Calculated properties

- delta-Ga3Ni5, +2% [001] uniaxial strain: DFT (PBEsol) lattice constant a 6.578 Å, lattice constant b 7.418 Å, lattice constant c 3.769 Å, density 9.077 g/cm³, mean distance to the nearest neighbour 2.433 Å, shortest distance from Ni to its first shell of neighbours 2.383 Å; vs experimental value: Ga3Ni5 (Cmmm): a = 6.72, b = 7.53, c = 3.77 Å (diffraction, on the paper's own axes)